## ZrFe2BaO6 [P4/mmm]
rigid-ion Morse (force field) results
volume: 12 Å³/atom

## AuCu3-type YTl3 [Pm-3m]
r2SCAN results
volume: 27 Å³/atom
lab value: volume 25.63 Å³/atom (diffraction)

## ZrHfSrBaO6 [P4/nmm]
SevenNet-0 (machine-learned potential) results
volume: 15 Å³/atom

## Ga8CoTb2 [P4/mmm]
PBE results
volume: 18 Å³/atom

## InAl3N2As2 [P3m1], P3m1 order with 33% unlike pairs
PBE results
volume: 18 Å³/atom

## GaNdO3 [Pm-3m]
PBE results
volume: 12 Å³/atom
lab value: GaNdO3 (Pnma): volume 11.44 Å³/atom (diffraction)

## SnZrV2H2 [Pmm2]
PBE results
volume: 13 Å³/atom

## Mo3VN2 [C2/m]
PBE results
volume: 12 Å³/atom

## ordered InP0.5As0.5 [P-4m2]
PET-OMAD-S (machine-learned potential) results
volume: 27 Å³/atom

## Sn2ZrBa3O9 [Cmmm]
MACE-MPA-0 (machine-learned potential) results
volume: 15 Å³/atom

## Cu7Ag2NiPd2 [Pmm2]
EAM (force field) results
volume: 13 Å³/atom

## Zn2Mg2S3Se [Amm2], -1% biaxial strain in the (100) plane
PBE results
volume: 22 Å³/atom

## MoTiSSe3 [P3m1]
GFN1-xTB (tight binding) results
remark: doubtful: it relaxed to a cell whose proportions differ from the given one's by over 8%
volume: 19 Å³/atom

## WTaSSe3 [P3m1], -1.2% biaxial strain in the (11-20) plane
rev-vdW-DF2 results
volume: 20 Å³/atom

## Sn2CGe [P3m1], at 8 GPa
LDA results
volume: 19 Å³/atom

## AgSbS2 [R-3]
PBEsol results
volume: 22 Å³/atom
lab value: AgSbS2 (C2/c): volume 23.17 Å³/atom (diffraction)